Computed values

Within DFT (r2SCAN), cubic Ti6OsSb in Pm-3, No. 200 is found to have a computed E_gap of 0.00 eV.
Within hybrid DFT (HSE06), Ca3GeO in Pnma is found to have a computed E_gap of 0.68 eV. As measured, Ca3GeO (Imma) has a band gap of 0.8 eV (powder, diffuse reflectance).
cubic PbSb in Pm-3m, No. 221 was studied in DFT (r2SCAN), where its computed E_gap equals 0.00 eV. Experimentally, PbSb (phase not stated) has a band gap of 0 eV (a metal, no gap).
NaCuTiS3 in Pnma was studied in hybrid DFT (HSE06), where its computed E_gap equals 0.95 eV.
Cs2O2 in Immm was studied in G0W0 with spin-orbit coupling, where its computed E_gap equals 3.93 eV.
Within DFT (r2SCAN), trigonal Ca2SbO3(OH)3 in P31m, No. 157 is found to have a computed E_gap of 3.89 eV.
Within hybrid DFT (HSE06), orthorhombic LuBr2F in Immm, No. 71 is found to have a computed E_gap of 5.06 eV.
Within hybrid DFT (HSE06), hexagonal Rb4Au3Se3Br in P-6m2, No. 187 is found to have a computed E_gap of 2.46 eV.